First-principles data

* Ca1 Ni1 O2 (P4/mmm): PBEsol+SOC largest spin moment on one atom 1.322 μB, largest orbital moment on one atom, in size 0.166 μB
* As2 Ba1 Mn1 (I4/mmm), at 1.5 GPa: HSE06 largest spin moment on one atom 3.913 μB
* Cr1 Li1 Te2 (P3̄m1): r2SCAN0 largest spin moment on one atom 3.451 μB; vs expt.: ordered moment = 3.09 μB (for Cr, 1.8 K, neutron powder diffraction)
* SbTiO3 (R3m): vdW-DF-cx+U+SOC largest spin moment on one atom 0.903 μB, largest orbital moment on one atom, in size 0.001 μB
* Cr1 O8 Rb1 S2 (P3̄): HSE06 largest spin moment on one atom 2.850 μB
* Au1 Cs1 Mn1 Te2 (Cmme), spins 120° spiral: LDA+U largest spin moment on one atom 4.479 μB, energy relative to the parallel start -73.03 meV per Mn atom
* Gd1 Na1 O2 (R3̄m): r2SCAN largest spin moment on one atom 6.749 μB
* Ba1 Co4 O8 Sr1 (P3̄), -1.5% uniaxial strain along [0001]: BLYP largest spin moment on one atom 2.141 μB
* Ag1 Fe1 O2 (P6₃/mmc), spins parallel: WC largest spin moment on one atom 0.969 μB
* S2 Se4 V2 W1 (P3m1), spins ferromagnetic: HSE12 largest spin moment on one atom 1.354 μB
* Co1 Mn1 Sn2 (P6/mmm), spins parallel: v2-sregTM largest spin moment on one atom 2.217 μB
* Np1 O5 S1, 2D sheet: HISS largest spin moment on one atom 0.792 μB
* Cr1 P1 Ru1 (Pnma), +2.4% biaxial strain in the (001) plane: r2SCAN largest spin moment on one atom 3.375 μB, energy relative to the unstrained cell 14.87 meV/atom, mean in-plane stress, positive in tension 7.268 GPa
* Li2 Mn1 Se4 Zr1 (P2/m), spins alternating (001) planes: r2SCAN largest spin moment on one atom 4.406 μB, energy relative to the ferromagnetic start -1.33 meV per Mn atom, density of states within about 0.4 eV of the Fermi level 0.103 states/eV per atom
* Cd1 Mn1 Se2 (Cm), -1.6% biaxial strain in the (001) plane: mBJ largest spin moment on one atom 4.226 μB
* Li2MnGeSe4 (I-42m), spins 120° spiral: r2SCAN largest spin moment on one atom 4.315 μB, energy relative to the parallel start -5.819 meV per Mn atom
* Cu1 O6 Ru1 Sr3 (C2/c): PBEsol (remark: doubtful) largest spin moment on one atom 1.459 μB
* Ta2VO6 (P42/mnm), +3% biaxial strain in the (001) plane, other dimensions held: r2SCAN (remark: not the ground state) largest spin moment on one atom 2.500 μB, median energy of the optical transitions 5.206 eV, energy relative to the unstrained cell 27.22 meV/atom, mean in-plane stress, positive in tension 12.00 GPa
* Fe1 La2 Li1 O6 (R3̄), +0.75% uniaxial strain along [0001]: r2SCAN (remark: not the ground state) largest spin moment on one atom 2.464 μB, energy relative to the unstrained cell 0.425 meV/atom, uniaxial stress, positive in tension 1.626 GPa
* Mn3 Nb1 Zn8 (P3m1), at 15 GPa: vdW-DF2 (remark: doubtful: the result may owe much to the strain of another method's geometry) largest spin moment on one atom 2.929 μB
* TlAgMnSnBr6 (R3): optPBE-vdW largest spin moment on one atom 4.375 μB, median energy of the optical transitions 5.008 eV
* Fe1 O6 Sr2 Ta1 (P4/mmm), +1% biaxial strain in the (001) plane: N12-SX largest spin moment on one atom 4.144 μB
* Hg1 Mn4 O5 (I4/m), spins alternating (001) planes: HSE06 largest spin moment on one atom 4.524 μB
* Cs2 F7 K1 V1 (P4/mbm): PBE+U largest spin moment on one atom 0.980 μB
* F4 Ge1 Ni1 (C2/c), at 3 GPa: HSE06 largest spin moment on one atom 1.789 μB
* Ni1 O4 Sr2 (I4/mmm), spins alternating (110) planes: HSE06 largest spin moment on one atom 0.000 μB
* Ca2CoCuN2 (Pmmm): vdW-DF2 largest spin moment on one atom 1.044 μB
* N2 Ni1 O1 Sr3 (P4/mmm), on the lattice of Ba3NiN2O: PBEsol largest spin moment on one atom 0.979 μB
* Mn1 N1 (I4/mmm), -1% biaxial strain in the (001) plane: HSE12 largest spin moment on one atom 3.635 μB; vs expt.: unstrained Mn1 N1 (theta-Mn1 N1, tetragonally distorted NaCl type, I4/mmm): ordered moment = 3.3 μB (for Mn, 300 K, neutron powder diffraction)
* Br4 Np1 (I4₁/amd), +0.75% biaxial strain in the (100) plane: optB86b-vdW+U+SOC largest spin moment on one atom 2.238 μB, largest orbital moment on one atom, in size 0.127 μB
* Li14Mn2O9 (P-3), +3% biaxial strain in the (0001) plane, other dimensions held: r2SCAN largest spin moment on one atom 4.021 μB, energy relative to the unstrained cell 9.200 meV/atom, mean in-plane stress, positive in tension 4.919 GPa
* Au2 V1 (Cmcm), +2.4% biaxial strain in the (010) plane: HSE06 (remark: doubtful: the result may have an error that comes from the set-up or the analysis) largest spin moment on one atom 2.534 μB